monoclinic Y6Fe3Ni in No. 8 by DFT-r2SCAN -> largest atom-resolved magnetic moment 2.66 μB, saturation magnetization 0.00 T, abs((N_↑ − N_↓)/(N_↑ + N_↓)) at E_F 0.00 %, E(lowest non-FM order) − E(FM) -25 meV per magnetic atom
monoclinic Cu7ZnO6 in No. 12 by r²SCAN+U -> largest atom-resolved magnetic moment 0.65 μB, saturation magnetization 0.00 T, E(lowest non-FM order) − E(FM) -9.7 meV per magnetic atom
monoclinic Cu2NiO2 in No. 15 by r²SCAN+U -> largest atom-resolved magnetic moment 1.58 μB, saturation magnetization 0.00 T, E(lowest non-FM order) − E(FM) -2 meV per magnetic atom
Er7Mn8O24 in Pm by r²SCAN+U (remark: 4f moments left out) -> largest atom-resolved magnetic moment 3.34 μB, saturation magnetization 0.79 T, abs((N_↑ − N_↓)/(N_↑ + N_↓)) at E_F 100 %, E(lowest non-FM order) − E(FM) 8 meV per magnetic atom
1T-Li2NiO2 by r²SCAN+U -> largest atom-resolved magnetic moment 1.69 μB, saturation magnetization 0.00 T, E(lowest non-FM order) − E(FM) -1 meV per magnetic atom
orthorhombic FeScTaO5 in No. 36 by r²SCAN+U -> largest atom-resolved magnetic moment 3.39 μB, saturation magnetization 0.00 T, E(lowest non-FM order) − E(FM) -9 meV per magnetic atom
Mg3Ni2Fe3GaO11 in R3m by r²SCAN+U -> largest atom-resolved magnetic moment 3.65 μB, saturation magnetization 0.00 T, E(lowest non-FM order) − E(FM) -122 meV per magnetic atom
rhombohedral Co2HfSnO6 in No. 146 by r²SCAN+U+rVV10 -> largest atom-resolved magnetic moment 2.61 μB, saturation magnetization 0.00 T, E(lowest non-FM order) − E(FM) -3 meV per magnetic atom
hexagonal Ni2Mo3O8 in No. 186 by r²SCAN+U+rVV10 (remark: the magnetic order is undecided) -> largest atom-resolved magnetic moment 1.70 μB, saturation magnetization 0.33 T, E(lowest non-FM order) − E(FM) -1 meV per magnetic atom [experiment: ordered moment 1.47 μB (hexagonal, polar honeycomb M2Mo3O8 type, single crystal, for Ni, 2 K, single-crystal neutron diffraction)]
monoclinic MnGeTe3 in No. 12 by DFT-r2SCAN -> largest atom-resolved magnetic moment 4.17 μB, saturation magnetization 0.31 T, abs((N_↑ − N_↓)/(N_↑ + N_↓)) at E_F 100 %, E(lowest non-FM order) − E(FM) 43 meV per magnetic atom
ZnCr2TiN2 in P63/mmc by DFT-r2SCAN -> largest atom-resolved magnetic moment 2.24 μB, saturation magnetization 0.00 T, abs((N_↑ − N_↓)/(N_↑ + N_↓)) at E_F 0.00 %, E(lowest non-FM order) − E(FM) -43 meV per magnetic atom
L12 CoNi3 in No. 221 by DFT-r2SCAN -> largest atom-resolved magnetic moment 1.95 μB, saturation magnetization 1.12 T, abs((N_↑ − N_↓)/(N_↑ + N_↓)) at E_F 77 %, E(lowest non-FM order) − E(FM) 69 meV per magnetic atom [experiment: Co0.25Ni0.75 (alloy, fcc, Fm-3m): saturation moment per atom 0.876 μB (298 K); CoNi3 (alloy, Fm-3m): ordered moment 1.9 μB (for Co, neutron diffuse scattering)]
triclinic Cu3VO6 in No. 2 by DFT-r2SCAN -> largest atom-resolved magnetic moment 0.91 μB, saturation magnetization 0.16 T, E(lowest non-FM order) − E(FM) -43 meV per magnetic atom
tetragonal Ti2Co2NiCuIn2 in No. 129 by DFT-PBEsol (remark: the magnetic order is undecided) -> largest atom-resolved magnetic moment 0.87 μB, saturation magnetization 0.19 T, abs((N_↑ − N_↓)/(N_↑ + N_↓)) at E_F 26 %, E(lowest non-FM order) − E(FM) 1 meV per magnetic atom
GdRuO4 in Pca21 by DFT-r2SCAN -> largest atom-resolved magnetic moment 6.83 μB, saturation magnetization 0.00 T, E(lowest non-FM order) − E(FM) -80 meV per magnetic atom
CuCoCr2Te6 in P-4m2 by r²SCAN+rVV10 (remark: the magnetic order is undecided) -> largest atom-resolved magnetic moment 3.05 μB, saturation magnetization 0.26 T, abs((N_↑ − N_↓)/(N_↑ + N_↓)) at E_F 11 %, E(lowest non-FM order) − E(FM) 0.0 meV per magnetic atom
monoclinic Zn2Ti2O5 in No. 6 by r²SCAN+U -> largest atom-resolved magnetic moment 0.23 μB, saturation magnetization 0.01 T, abs((N_↑ − N_↓)/(N_↑ + N_↓)) at E_F 23 %, E(lowest non-FM order) − E(FM) 32 meV per magnetic atom
monoclinic Nb2SeS2 in No. 11 by r²SCAN+rVV10 (remark: the magnetic order is undecided) -> largest atom-resolved magnetic moment 0.09 μB, saturation magnetization 0.02 T, abs((N_↑ − N_↓)/(N_↑ + N_↓)) at E_F 14 %, E(lowest non-FM order) − E(FM) 3 meV per magnetic atom
monoclinic Ni3GeO5 in No. 4 by r²SCAN+U -> largest atom-resolved magnetic moment 1.67 μB, saturation magnetization 0.23 T, E(lowest non-FM order) − E(FM) -12 meV per magnetic atom
hexagonal SrIn2RuO6 in No. 173 by DFT-r2SCAN (remark: the magnetic order is undecided) -> largest atom-resolved magnetic moment 1.17 μB, saturation magnetization 0.18 T, E(lowest non-FM order) − E(FM) 0.0 meV per magnetic atom
Lu2Fe3CoSi4 in P4/nmm by DFT-r2SCAN -> largest atom-resolved magnetic moment 2.55 μB, saturation magnetization 0.58 T, abs((N_↑ − N_↓)/(N_↑ + N_↓)) at E_F 20 %, E(lowest non-FM order) − E(FM) 6 meV per magnetic atom
monoclinic FeRhO2(SO4) in No. 14 by r²SCAN+U+rVV10 (remark: the magnetic order is undecided) -> largest atom-resolved magnetic moment 3.79 μB, saturation magnetization 0.06 T, abs((N_↑ − N_↓)/(N_↑ + N_↓)) at E_F 92 %, E(lowest non-FM order) − E(FM) -7 meV per magnetic atom
orthorhombic CuGa2O4 in No. 51 by r²SCAN+U (remark: the magnetic order is undecided) -> largest atom-resolved magnetic moment 0.76 μB, saturation magnetization 0.16 T, E(lowest non-FM order) − E(FM) 0.1 meV per magnetic atom
Li2Nb3O3 in I4/mmm by DFT-r2SCAN -> largest atom-resolved magnetic moment 0.30 μB, saturation magnetization 0.00 T, abs((N_↑ − N_↓)/(N_↑ + N_↓)) at E_F 0.00 %, E(lowest non-FM order) − E(FM) -5 meV per magnetic atom
orthorhombic VAu4Sb3 in No. 65 by r²SCAN+rVV10 -> largest atom-resolved magnetic moment 1.62 μB, saturation magnetization 0.00 T, abs((N_↑ − N_↓)/(N_↑ + N_↓)) at E_F 0.00 %, E(lowest non-FM order) − E(FM) -134.1 meV per magnetic atom
tetragonal YFe4Al8 in No. 139 by DFT-r2SCAN -> largest atom-resolved magnetic moment 2.01 μB, saturation magnetization 0.43 T, abs((N_↑ − N_↓)/(N_↑ + N_↓)) at E_F 45 %, E(lowest non-FM order) − E(FM) 5 meV per magnetic atom
Li4CoFeS4 in Cm by DFT-r2SCAN -> largest atom-resolved magnetic moment 3.27 μB, saturation magnetization 0.00 T, E(lowest non-FM order) − E(FM) -104.4 meV per magnetic atom
YNiCoO4 in P21/m by r²SCAN+U -> largest atom-resolved magnetic moment 2.86 μB, saturation magnetization 0.00 T, E(lowest non-FM order) − E(FM) -87 meV per magnetic atom
TaFe2Rh in P4/mmm by DFT-r2SCAN (remark: the magnetic order is undecided) -> largest atom-resolved magnetic moment 2.98 μB, saturation magnetization 1.11 T, abs((N_↑ − N_↓)/(N_↑ + N_↓)) at E_F 28 %, E(lowest non-FM order) − E(FM) 0.0 meV per magnetic atom
orthorhombic Sr9Ni3O14 in No. 47 by DFT-r2SCAN (remark: the magnetic order is undecided) -> largest atom-resolved magnetic moment 0.76 μB, saturation magnetization 0.07 T, abs((N_↑ − N_↓)/(N_↑ + N_↓)) at E_F 15 %, E(lowest non-FM order) − E(FM) 0.0 meV per magnetic atom
tetragonal FeP3N6 in No. 122 by r²SCAN+rVV10 -> largest atom-resolved magnetic moment 3.70 μB, saturation magnetization 0.00 T, E(lowest non-FM order) − E(FM) -15.9 meV per magnetic atom
monoclinic GeRuO4 in No. 14 by DFT-r2SCAN -> largest atom-resolved magnetic moment 0.99 μB, saturation magnetization 0.00 T, E(lowest non-FM order) − E(FM) -185.2 meV per magnetic atom